Simulation summary

formula	symmetry	case	theory	remark	top optical phonon [cm-1]	measured
CuHf2As3	P-4m2	-	HSE06 hybrid DFT	without LO-TO splitting	224	-
In5GaS8	I-4	under an applied pressure of 4 GPa	PET-OMAD-S (machine-learned potential)	without LO-TO splitting	329	-
LaFCl2	P63/mmc	-	HSE06+D3	without LO-TO splitting	336	-
Ba2AuSi	R3m	-	PET-OMAD-S (machine-learned potential)	without LO-TO splitting	249	-
Ta2MoIr	P4/mmm	-	DFT (PBEsol)	doubtful: differences from other cells or methods may come from unequal k-meshes, smearings or other settings; without LO-TO splitting	234	-
Ca2SnGeTe4	P2/m	-	DFT (PBEsol)	without LO-TO splitting	194	-
Y2LaInO	P4/mmm	-	SevenNet-l3i5 (machine-learned potential)	without LO-TO splitting	319	-
coesite (silica)	-	(100)-plane biaxial strain: +1.2%	DFT (PBEsol)	without LO-TO splitting	1171	unstrained SiO2 (P42/mnm): highest zone-centre phonon = 966.2 cm⁻¹ (Raman)